{"formula": "ordered Mg0.5Zn0.5O", "sg": "P-4m2, no. 115", "case": "-2% biaxial strain in the (001) plane", "xc": "LDA", "remark": "without LO-TO splitting", "highest zone-center phonon frequency [cm⁻¹]": 564}
{"formula": "Ge6SiSn5", "sg": "P31m, no. 157", "case": "-1% biaxial strain in the (0001) plane", "xc": "PET-OMat-S (machine-learned potential)", "volume [Å³ per atom]": 28.0}
{"formula": "CsNbO3", "sg": "R3m", "xc": "MACE-MPA-0 (machine-learned potential)", "energy relative to the Amm2 structure [meV/atom]": 60.24}
{"formula": "Ga2In2SeTe3", "sg": "Fmm2, no. 42", "xc": "PBEsol", "lattice constant a [Å]": 6.571, "lattice constant b [Å]": 11.49, "lattice constant c [Å]": 11.61, "density [g/cm³]": 6.295, "mean distance to the nearest neighbour [Å]": 2.738}
{"formula": "MgCd4ZnTe6", "sg": "Cm", "xc": "r2SCAN", "volume [Å³ per atom]": 33.8}
{"formula": "WGe2 (tungsten digermanide)", "sg": "I4/mmm, no. 139", "case": "+1.5% uniaxial strain along [001]", "xc": "PBE+SOC", "density of states within about 0.2 eV of the Fermi level [states/eV per atom]": 0.303, "mean Fermi velocity [10⁵ m/s]": 4.645}
{"formula": "ScAlN2", "sg": "R-3m", "case": "+0.5% biaxial strain in the (10-10) plane", "xc": "PBEsol", "volume [Å³ per atom]": 9.8}
{"formula": "In2AlAs3", "sg": "P3m1", "xc": "PBEsol", "remark": "without LO-TO splitting", "highest zone-center phonon frequency [cm⁻¹]": 349}
{"formula": "Mn2As", "sg": "P4/nmm", "case": "+2.4% uniaxial strain along [110]", "xc": "PBEsol", "mean transverse strain [%]": -0.498}
{"formula": "BiNbBr8", "sg": "C2/m", "case": "+1.5% biaxial strain in the (001) plane", "xc": "PBE+D3(BJ)", "lattice constant a [Å]": 12.26, "lattice constant b [Å]": 8.160, "lattice constant c [Å]": 8.864, "density [g/cm³]": 4.768, "mean distance to the nearest neighbour [Å]": 2.603, "shortest distance from Bi to its first shell of neighbours [Å]": 2.752}
{"formula": "HfNb2O9Pb3", "sg": "Cmmm, no. 65", "case": "+0.5% biaxial strain in the (001) plane", "xc": "PBEsol", "density of states within about 0.4 eV of the Fermi level [states/eV per atom]": 0.314, "energy relative to the unstrained cell [meV/atom]": 0.720, "mean in-plane stress, positive in tension [GPa]": 1.889}
{"formula": "PtIrGeSi", "sg": "Pm", "xc": "SevenNet-l3i5 (machine-learned potential)", "volume [Å³ per atom]": 15.8}
{"formula": "O6SnSr2Ti", "sg": "P4/mmm, no. 123", "xc": "PBEsol", "formation energy [eV per atom]": -2.75}
{"formula": "GeSi3O8", "sg": "C2", "xc": "LAK", "hole mass (harmonic mean over directions) [m_e]": 2.442}
{"formula": "S6Sn2Zr", "sg": "P-3m1, no. 164", "xc": "rev-vdW-DF2", "mean electron effective mass [electron masses]": 0.60}
{"formula": "Au2AgSn", "sg": "P-6m2", "xc": "PBE", "density of states within about 0.2 eV of the Fermi level [states/eV per atom]": 0.506, "mean Fermi velocity [10⁵ m/s]": 7.662}
{"formula": "LiOH (anhydrous lithium hydroxide)", "sg": "P4/nmm, no. 129", "case": "+2% biaxial strain in the (001) plane, other dimensions held", "xc": "LDA", "hole mass (harmonic mean over directions) [m_e]": 1.720, "energy relative to the unstrained cell [meV/atom]": 1.800, "mean in-plane stress, positive in tension [GPa]": 1.875}
{"formula": "BN2Sc", "sg": "R3m, no. 160", "xc": "HSE03", "calculated smallest direct gap [eV]": 3.656}
{"formula": "cubic BaZrO3", "sg": "Pm-3m", "observed": "band gap 5.3 eV (cubic perovskite)", "xc": "r2SCAN", "calculated band gap [eV]": 3.80}
{"formula": "GaIn4N6Sc", "sg": "Cm, no. 8", "xc": "PBEsol", "hole mass (harmonic mean over directions) [m_e]": 0.401}
{"formula": "Ga6AlP2As5", "sg": "Cm", "case": "+0.5% uniaxial strain along [100]", "xc": "GFN1-xTB (tight binding)", "energy relative to the unstrained cell [meV/atom]": 0.104, "uniaxial stress, positive in tension [GPa]": 0.297}
{"formula": "ordered MoSe0.25Te1.75", "sg": "P3m1, no. 156", "xc": "rev-vdW-DF2", "volume [Å³ per atom]": 24.7}
{"formula": "Ca3Ga8", "sg": "Immm, no. 71", "xc": "PBEsol", "density of states within about 0.4 eV of the Fermi level [states/eV per atom]": 0.351}
{"formula": "Ta2O5 (ditantalum pentoxide)", "sg": "Pbam, no. 55", "observed": "Ta2O5 (Amm2): band gap 4.0 eV (powder, diffuse reflectance)", "xc": "HSE06@PBE", "calculated smallest direct gap [eV]": 4.770}
{"formula": "Cu3Ni", "sg": "Pm-3m, no. 221", "xc": "r2SCAN", "remark": "doubtful", "density of states within about 0.2 eV of the Fermi level [states/eV per atom]": 0.508, "mean Fermi velocity [10⁵ m/s]": 4.599}
{"formula": "CGeSiSn", "sg": "P3m1, no. 156", "xc": "PBEsol", "volume [Å³ per atom]": 18.4}
{"formula": "MoO3 (molybdic anhydride)", "sg": "Cmcm, no. 63", "case": "-2.4% uniaxial strain along [001]", "observed": "unstrained MoO3 (Pnma): volume 12.69 Å³/atom (diffraction)", "xc": "rev-vdW-DF2", "volume [Å³ per atom]": 12.8}
{"formula": "GaH2S2Y", "sg": "Pmm2, no. 25", "xc": "PBEsol", "density [g/cm³]": 4.551, "mean distance to the nearest neighbour [Å]": 2.166, "lattice constant a [Å]": 3.551, "lattice constant b [Å]": 3.684, "lattice constant c [Å]": 6.269, "mean distance from the S site to its 12 nearest neighbours [Å]": 2.778}
{"formula": "NbN", "sg": "Fm-3m", "observed": "volume 10.47 Å³/atom (diffraction)", "xc": "r2SCAN", "volume [Å³ per atom]": 10.7}
{"formula": "CFKO3Sr", "sg": "P-6m2, no. 187", "case": "+4.5% uniaxial strain along [0001], other dimensions held", "xc": "r2SCAN", "remark": "doubtful", "hole mass (harmonic mean over directions) [m_e]": 1.980}
{"formula": "LiScF4 (lithium scandium tetrafluoride)", "sg": "R-3m, no. 166", "case": "+1.5% shear strain between [0001] and [1-100]", "xc": "PBE", "energy relative to the unstrained cell [meV/atom]": 0.263, "shear stress [GPa]": 0.496}
{"formula": "AgFeSnO4", "sg": "Pmc21", "xc": "PBE+U", "lattice constant a [Å]": 3.139, "lattice constant b [Å]": 11.28, "lattice constant c [Å]": 9.581}